Calculated properties

Calculations on Al3 Ba1 K2 Si3 (P63/mcm) with r²SCAN yield a cell volume per atom of 27.9 Å^3/atom.
With GGA-PBEsol, we obtain for Ba3Fe2TeO9 (P63/mmc) a cell volume per atom of 13.3 Å^3/atom.
Calculations on Ca1 Hf1 La1 O6 Sc1 (Pc) with r²SCAN yield a cell volume per atom of 13.1 Å^3/atom.
With r²SCANh, we obtain for UW23N48 (C222) a cell volume per atom of 20.8 Å^3/atom.
Calculations on Bi1 Cs1 Mo1 O5 (P2/c) with r²SCAN yield a cell volume per atom of 20.7 Å^3/atom.
With r²SCAN, we obtain for Al5 Bi1 Mg3 Te9 (P1) a cell volume per atom of 33.0 Å^3/atom.
Calculations on Be17 Zr2 (R-3m) with r²SCAN yield a cell volume per atom of 9.4 Å^3/atom.
With PBE0, we obtain for InAl(PO4)2 (C2/m) a cell volume per atom of 10.9 Å^3/atom.
With r²SCAN, we obtain for ordered Sn0.75Ge1.25O3 (R-3) a cell volume per atom of 15.0 Å^3/atom.
Calculations on Ca7 Cd1 O8 (Fm-3m) with r²SCAN yield a cell volume per atom of 13.7 Å^3/atom.
With r²SCAN, we obtain for Al1 Ba2 O6 Ta1 (P-3m1) a cell volume per atom of 13.1 Å^3/atom.
Calculations on CaLaFeTaO6 (Pc) with r²SCAN+U yield a cell volume per atom of 12.6 Å^3/atom.
Calculations on Sb1 Sn1 Ta6 W5 (P4mm) with GGA-PBEsol yield a cell volume per atom of 18.0 Å^3/atom.
With r²SCAN+U, we obtain for Mn1 O3 Ra2 (Pnma) a cell volume per atom of 19.1 Å^3/atom.
With r²SCAN, we obtain for In7Ga5O18 (Cm) a cell volume per atom of 12.6 Å^3/atom.
With r²SCAN, we obtain for B4 C1 (Cm) a cell volume per atom of 7.2 Å^3/atom.
Calculations on Ca1 Hg1 Te2 (Pa-3) with r²SCAN+rVV10 yield a cell volume per atom of 32.4 Å^3/atom.
With r²SCAN, we obtain for C2 Na1 Zr6 (P-3m1) a cell volume per atom of 20.4 Å^3/atom.
With r²SCAN, we obtain for Al24 Ge4 O48 Sn1 Tc1 (Cm) a cell volume per atom of 10.1 Å^3/atom.
With r²SCAN+rVV10, we obtain for B1 N1 (Fmm2) a cell volume per atom of 8.9 Å^3/atom. As measured, B1 N1 (F-43m) has a volume of 5.91 Å³/atom (diffraction).
Calculations on ordered Ta0.75Nb0.25Ni3 (P4/mmm) with r²SCAN yield a cell volume per atom of 12.0 Å^3/atom.
Calculations on O4 Ta1 V1 (Cmmm) with r²SCAN yield a cell volume per atom of 11.1 Å^3/atom.
With r²SCAN, we obtain for B12 Ca2 O21 Sr1 (Pmn21) a cell volume per atom of 8.2 Å^3/atom.
Calculations on Cd5 Mn2 O8 (Immm) with r²SCAN+U yield a cell volume per atom of 12.9 Å^3/atom.
With r²SCAN+rVV10, we obtain for Ba4 Bi2 Se1 (I-42d) a cell volume per atom of 40.1 Å^3/atom.
Calculations on B1 Bi18 In5 Zr30 (P-31m) with r²SCAN yield a cell volume per atom of 22.9 Å^3/atom.
Calculations on B1 Co2 Ir1 (Pnma) with r²SCAN yield a cell volume per atom of 10.3 Å^3/atom.
Calculations on As4 Cs1 Ru4 Sr1 (P4/mmm) with r²SCAN yield a cell volume per atom of 22.2 Å^3/atom.
With r²SCAN, we obtain for Al1 Ru2 Si1 (P4/mmm) a cell volume per atom of 12.7 Å^3/atom.
With HSE06+D3, we obtain for Be1 Cd2 Te4 Zn1 (I-4) a cell volume per atom of 28.4 Å^3/atom.
Calculations on K8Bi3Pa5O24 (P4/m) with r²SCAN yield a cell volume per atom of 15.7 Å^3/atom.
Calculations on Hf3 N4 (C2/c) with r²SCAN yield a cell volume per atom of 13.1 Å^3/atom. Experiment gives Hf3 N4 (I-43d) a volume of 10.75 Å³/atom (diffraction).